First-principles data

At the DFT-r2SCAN level, SrTe (P6₃/mmc) shows a volume of 38 Å³/atom.
According to EAM (force field), FeNi₄ (I4/m) has a volume of 11 Å³/atom.
At the MEAM (force field) level, MnCo₄ (P1̄) shows a volume of 11 Å³/atom.
According to DFT-HSE06, ordered Hf₀.₇₅Zr₀.₂₅IrSb (P4̄2m) has a volume of 21 Å³/atom.
According to PET-OMat-S (machine-learned potential), scheelite-type BaWO₄ has a volume of 18 Å³/atom.
In experiments on RbAuCdS2 (Pcca), the volume is 27.03 Å³/atom (diffraction). At the DFT-r2SCAN level, RbAuCdS₂ (Pcca) shows a volume of 28 Å³/atom.
According to DFT-PBEsol, Pd₃TeSe₃ (Cm) has a volume of 20 Å³/atom.
At the DFT-r2SCAN level, NaAu₃Co₄O₈ (Imm2) shows a volume of 11 Å³/atom.
According to DFT-PBEsol, Be4ZnCd3S2Te6 (Fmm2) has a volume of 25 Å³/atom.
At the AM05 level, Mo₄W₂Si₃ (C2) shows a volume of 17 Å³/atom.
At the DFT-r2SCAN level, Fe₂S₃N (Pm) shows a volume of 12 Å³/atom.
According to EAM (force field), TiCoAgAl (P4mm) (remark: doubtful: it relaxed to a cell whose proportions differ from the given one's by over 8%) has a volume of 16 Å³/atom.